DFT results

According to phonons alone in r²SCAN, at 300 K, Mg₄Zr₃N₇ (space group R3) has a mean free path of electrons at 300 K in r2SCAN of 5.8 nm.

According to r2SCAN meta-GGA, tetragonal zircon BiVO₄ has a computed band gap of 2.86 eV.

At the vdW-DF-cx level, YMgTe₂ (space group P3̄m1) shows a volume of 27.5 Å³ per atom.

At the r2SCAN meta-GGA level, Na2BaW2O8 (space group R-3) shows a volume of 15.2 Å³ per atom.

According to r2SCAN meta-GGA, Ta₂V₃Ge (space group Cmcm) has a magnetic moment of 0.00 μB per atom.

At the r2SCAN meta-GGA level, NiCu₂Zn (space group I4/mmm) (spin-orbit: if heavy) shows a phonon-limited resistivity at 300 K along the best direction in r2SCAN, with any correction for spin-orbit coupling of 3.59 μΩ cm, a ratio of the highest to the lowest resistivity by direction in r2SCAN, with any correction for spin-orbit coupling of 1.06, a phonon-limited resistivity at 77 K by Ziman's formula in r2SCAN, with any correction for spin-orbit coupling of 0.55 μΩ cm, a rise of the phonon-limited resistivity with temperature at 300 K in r2SCAN, with any correction for spin-orbit coupling of 0.364 % per K, a Drude lifetime of the electrons at 300 K in r2SCAN, with any correction for spin-orbit coupling of 25.7 fs and a plasma energy in r2SCAN, with any correction for spin-orbit coupling of 7.15 eV.

According to r2SCAN meta-GGA, Ba₂OsO₆ (space group Fm3̄m) has a density of 6.73 g/cm³, an energy above competing phases of 42 meV/atom and a cohesive energy of 5.33 eV/atom.

According to HSE06 hybrid DFT, Sr₃PbO₄ (space group Pm3̄m) has a computed least direct gap of 2.18 eV and a computed band gap with spin-orbit coupling of 0.87 eV.

According to HSE06 with spin-orbit coupling where it matters, over all directions, SiP (space group P6̄c2) (carriers: electrons) has an electron effective mass of 0.42 electron masses.

According to r2SCAN meta-GGA, zinc-blende AlSb (temperature: 300) has a lattice thermal conductivity along c at 300 K by the Boltzmann equation in r2SCAN of 61.50 W/(m K) and a rise in the lattice thermal conductivity in r2SCAN at 300 K with one isotope of each element of 5.7 %. In the lab, it shows a thermal conductivity of 57 W/(m K) (300 K, handbook value).

According to r2SCAN meta-GGA, Fe₂Pd (space group Immm) has a formation energy of -0.05 eV per atom.

At the r2SCAN meta-GGA level, SrAlO₃ (space group Pm3̄m) shows a formation energy of -2.86 eV per atom.

At the Boltzmann equation in r²SCAN+rVV10 level, Cu₂Mg₂Hg₃CdGa₂Te₁₀ (space group C2) (temperature: 300) shows a mean lattice thermal conductivity at 300 K by the Boltzmann equation in r2SCAN of 0.67 W/(m K), a lattice thermal conductivity in its worst direction at 300 K by the Boltzmann equation in r2SCAN of 0.35 W/(m K), a ratio of the best direction's lattice thermal conductivity to the worst's at 300 K by the Boltzmann equation in r2SCAN of 2.45, a mean width of the phonons, as a share of their frequency, in r2SCAN with dispersion forces at 300 K of 4.0 % and a share of the lattice thermal conductivity that is tunnelling between modes at 300 K by the Boltzmann equation in r2SCAN of 17.92 %.

According to r2SCAN meta-GGA, ZnBeGeSiN4 (space group I-4) has a formation energy of -0.83 eV per atom.

According to r²SCAN, Reuss's bound at 300 K, La₆Mg₂₃Bi (space group Fm3̄m) has a Reuss bulk modulus at 300 K by r2SCAN of 37.4 GPa.

At the r2SCAN meta-GGA level, SrSi2 (space group P-3m1) (spin-orbit: if heavy) shows a logarithmic mean energy of the phonons that couple in r2SCAN, with any correction for spin-orbit coupling of 22.1 meV and a product of λ and the phonons' mean square energy in r2SCAN, with any correction for spin-orbit coupling of 187 meV².